{"compound": "perovskite sodium antimonate", "space_group": "Pnma, #62", "method": "PBEsol", "static dielectric constant": 13.3}
{"compound": "calcium titanium oxide", "space_group": "R-3, #148", "method": "mBJ", "remark": "doubtful", "direction-averaged hole mass mh (harmonic mean) [m_e]": 2.872}
{"compound": "TiW3C2", "space_group": "P63/mmc", "method": "BLYP", "computed energy band gap [eV]": 0.00}
{"compound": "rock-salt TiC", "space_group": "Fm-3m", "method": "RPBE", "cell volume per atom [Å^3/atom]": 10.3, "measured": "volume = 10.13 Å³/atom (diffraction)"}
{"compound": "NaCl-type sodium bromide", "system": "3 GPa", "method": "rSCAN", "electron effective mass [m_e]": 0.31}
{"compound": "In₂GaAs₃", "space_group": "P3m1, #156", "method": "HSE06", "computed energy band gap [eV]": 0.39}
{"compound": "ordered Ga₀.₅Al₀.₅N", "space_group": "P3m1, #156", "system": "-2.4% (0001) biaxial strain", "method": "PBE", "cell volume per atom [Å^3/atom]": 10.8}
{"compound": "lanthanum yttrium sulfide", "space_group": "P3m1, #156", "system": "+3.6% uniaxial deformation along [0001], cell otherwise fixed", "method": "HSE06", "computed energy band gap [eV]": 2.97, "measured": "unstrained LaYS3 (P21/m): band gap = 2.0 eV (at an unstated temperature)"}